Computed values

Q: What does r²SCAN give for LiLa2PuS5 in Cmc21?
A: The cell volume per atom is 23 Å³ per atom.

Q: What does r²SCAN give for ordered Mg₀.₅Zn₀.₅Cu in P4/mmm, tetragonal?
A: The cell volume per atom is 14 Å³ per atom.

Task: estimate the r²SCAN result for MoNi4Pd in F-43m.
Answer: cell volume per atom 12 Å³ per atom

Task: estimate the r²SCAN result for Zn₃CuTa₂ in P6₃/mmc, hexagonal.
Answer: cell volume per atom 14 Å³ per atom

Task: estimate the r²SCAN result for Tl₁₈MgNa₁₄K₆ in Pm-3, cubic.
Answer: cell volume per atom 31 Å³ per atom

Q: What does r²SCAN give for Ba2Al3 in Immm?
A: The cell volume per atom is 30 Å³ per atom.

Task: estimate the r²SCAN result for InRuCoNb in F-43m, cubic.
Answer: cell volume per atom 15 Å³ per atom

Q: What does r²SCAN give for Ga₃Rh₂Ru in P-3m1, trigonal?
A: The cell volume per atom is 13 Å³ per atom.

Q: What does r²SCAN give for Pt₃Co in P-6m2, hexagonal?
A: The cell volume per atom is 14 Å³ per atom.
Experimentally, Pt3Co (Pm-3m) has a volume of 14.06 Å³/atom (diffraction).

Q: What does r²SCAN give for AgPt₃Y₄ in R-3m, rhombohedral?
A: The cell volume per atom is 22 Å³ per atom.

Task: estimate the r²SCAN result for Zn₃Cu₇Ni₂ in I4/mmm, tetragonal.
Answer: cell volume per atom 12 Å³ per atom

Task: estimate the r²SCAN result for Pt4Sn in I4/m.
Answer: cell volume per atom 16 Å³ per atom

Task: estimate the r2SCAN+U result for CoS₂O₈ in P1, triclinic.
Answer: cell volume per atom 13 Å³ per atom

Task: estimate the r²SCAN result for LaRh6As4 in P-6m2.
Answer: cell volume per atom 16 Å³ per atom

Q: What does r²SCAN give for ScMnSe₃ in C2/m, monoclinic?
A: The cell volume per atom is 23 Å³ per atom.

Task: estimate the r²SCAN result for Cu₃Pd₄Cr in P4/mmm, tetragonal.
Answer: cell volume per atom 14 Å³ per atom

Q: What does r²SCAN give for AuPd₅Ca₈ in I-4, tetragonal?
A: The cell volume per atom is 25 Å³ per atom.

Q: What does r²SCAN give for Mo₃NaS₃ in P6₃/m, hexagonal?
A: The cell volume per atom is 19 Å³ per atom.

Q: What does r²SCAN give for AlSb₂O₆ in P321, trigonal?
A: The cell volume per atom is 11 Å³ per atom.

Q: What does r²SCAN give for Cu₂PtMgSc₄ in R-3m, rhombohedral?
A: The cell volume per atom is 19 Å³ per atom.

Q: What does r²SCAN give for PtMgSm in P-62m, hexagonal?
A: The cell volume per atom is 22 Å³ per atom.
When it is measured, the volume is 21.82 Å³/atom (diffraction).

Q: What does r²SCAN give for Mn₅S₆ in C2/m, monoclinic?
A: The cell volume per atom is 18 Å³ per atom.

Task: estimate the r²SCAN result for In₃Ti₂ in P4/m, tetragonal.
Answer: cell volume per atom 20 Å³ per atom

Q: What does r2SCAN+rVV10 give for NpHgRb₂Br₆ in R-3, rhombohedral?
A: The cell volume per atom is 38 Å³ per atom.

Task: estimate the r²SCAN result for Zn₄Cu₈Ba in I4/mmm, tetragonal.
Answer: cell volume per atom 15 Å³ per atom

Task: estimate the r²SCAN result for AlLa₂Ge₂ in C2/c, monoclinic.
Answer: cell volume per atom 25 Å³ per atom

Task: estimate the r²SCAN result for Ir₅BaSi₃ in Cmcm, orthorhombic.
Answer: cell volume per atom 17 Å³ per atom

Q: What does r²SCAN give for AgH₂F₃ in C2/c, monoclinic?
A: The cell volume per atom is 10 Å³ per atom.

Task: estimate the r²SCAN result for Al₂YLa in Imm2, orthorhombic.
Answer: cell volume per atom 26 Å³ per atom

Q: What does r²SCAN give for K2AuO2 in I4/mmm?
A: The cell volume per atom is 21 Å³ per atom.

Task: estimate the r2SCAN+U+rVV10 result for Rb2LiVCl6 in C2/m.
Answer: cell volume per atom 25 Å³ per atom

Q: What does r2SCAN+rVV10 give for NpSnCl6 in R-3?
A: The cell volume per atom is 29 Å³ per atom.